Simulation summary

With r2SCAN, we obtain for CaRu3Si2 (P6/mmm, no. 191) a mean atomic volume of 16.2 Å^3/atom.
Calculations on Ac2Ti2O7 (Cmc2_1, no. 36) with r2SCAN yield a mean atomic volume of 13.3 Å^3/atom.
Calculations on Tb2MnSbO7 (Imma, no. 74) with r2SCAN+U+rVV10 yield a mean atomic volume of 12.2 Å^3/atom.
Calculations on RbGaBr4 (I4_1/a, no. 88) with r2SCAN+rVV10 yield a mean atomic volume of 34.8 Å^3/atom.
With r2SCAN+D4, we obtain for germanium phosphide (GeP) (Cmmm, no. 65) a mean atomic volume of 17.9 Å^3/atom. In the lab, GeP (C2/m) shows a volume of 20.75 Å³/atom (90 K, diffraction).
With r2SCAN+rVV10, we obtain for Rb2PdI5Br (P42_12, no. 90) a mean atomic volume of 37.0 Å^3/atom.
With r2SCAN+U+rVV10, we obtain for RbCrCl3 (P4/mbm, no. 127) a mean atomic volume of 24.8 Å^3/atom.
With r2SCAN+U, we obtain for Y2MnCrO7 (Imma, no. 74) a mean atomic volume of 11.1 Å^3/atom.
With PBE, we obtain for ScNbPt2Sn2 (I-42d, no. 122) a mean atomic volume of 21.2 Å^3/atom.
With r2SCAN, we obtain for Sr2CrRuO6 (R-3, no. 148) a mean atomic volume of 11.9 Å^3/atom.
With r2SCAN, we obtain for FeCr(BO3)2 (R-3) a mean atomic volume of 8.8 Å^3/atom.
Calculations on Na4Ag3F8 (Cmmm, no. 65) with r2SCAN yield a mean atomic volume of 13.9 Å^3/atom.
Calculations on AlB4O6N (F-43m, no. 216) with r2SCAN yield a mean atomic volume of 7.5 Å^3/atom.
With r2SCAN, we obtain for Y13Rh4Sb9Te4 (R3) a mean atomic volume of 27.8 Å^3/atom.
Calculations on Si2B2O7 (P6mm) with r2SCAN yield a mean atomic volume of 21.6 Å^3/atom.
Calculations on Cr2O3F (Cmcm, no. 63) with r2SCAN+U yield a mean atomic volume of 10.0 Å^3/atom.
Calculations on Zr2TaB6 (P6/mmm, no. 191) with PBE yield a mean atomic volume of 9.9 Å^3/atom.
Calculations on MgVF4 (I4_1md, no. 109) with r2SCAN+U yield a mean atomic volume of 11.7 Å^3/atom.
With r2SCAN, we obtain for GaRhI6 (Fdd2, no. 43) a mean atomic volume of 35.6 Å^3/atom.
Calculations on rubidium tetrafluoroborate (RbBF4) (I4_1/amd, no. 141) with r2SCAN yield a mean atomic volume of 14.8 Å^3/atom. Measurements on RbBF4 (Pnma) find a volume of 15.61 Å³/atom (diffraction).
With r2SCAN, we obtain for CsLaCu2S4 (Pc, no. 7) a mean atomic volume of 23.2 Å^3/atom.
Calculations on SnBrCl (P6_3mc, no. 186) with optB86b-vdW yield a mean atomic volume of 29.2 Å^3/atom.
With HSE06, we obtain for fluorite-type stannic oxide a mean atomic volume of 10.7 Å^3/atom. In experiments on SnO2 (P42/mnm), the volume is 11.92 Å³/atom (diffraction).
Calculations on Sr2Sn (Pnma, no. 62) with HSE06 yield a mean atomic volume of 38.4 Å^3/atom. Experiment gives it a volume of 37.95 Å³/atom (diffraction).